{"formula": "ordered Hf0.75Zr0.25P", "sg": "P3m1", "xc": "PET-OMAD-S (machine-learned potential)", "remark": "without LO-TO splitting", "top optical phonon [cm-1]": 388}
{"formula": "RbKH2I4", "sg": "I422", "case": "-1.5% uniaxial strain along [100]", "xc": "HSE06", "computed band gap [eV]": 4.68}
{"formula": "TaRhCoPt", "sg": "Pmmm", "case": "-0.5% [001] uniaxial strain", "xc": "LDA", "volume [Å³/atom]": 13.4}
{"formula": "RhCo3Ni2Al6", "sg": "I4/mmm", "xc": "MACE-MPA-0 (machine-learned potential)", "bulk modulus [GPa]": 182}
{"formula": "MgMo5Te8", "sg": "F-43m", "xc": "HSE06", "computed smallest direct gap [eV]": 0.687, "hole mass (harmonic mean over directions) [m_e]": 0.984}
{"formula": "scheelite-type ZrGeO4", "case": "under biaxial strain of -1.5% in the (001) plane", "xc": "PET-OMat-S (machine-learned potential)", "volume [Å³/atom]": 10.6, "observed": "unstrained ZrGeO4 (I41/a): volume 10.41 Å³/atom (diffraction)"}
{"formula": "BaMoPO6", "sg": "P312", "xc": "vdW-DF-cx", "volume [Å³/atom]": 13.7}
{"formula": "V5MnOs4", "sg": "P4/mmm", "xc": "WC", "remark": "doubtful: it includes the strain energy of another functional's geometry", "energy of formation [eV/atom]": -0.27}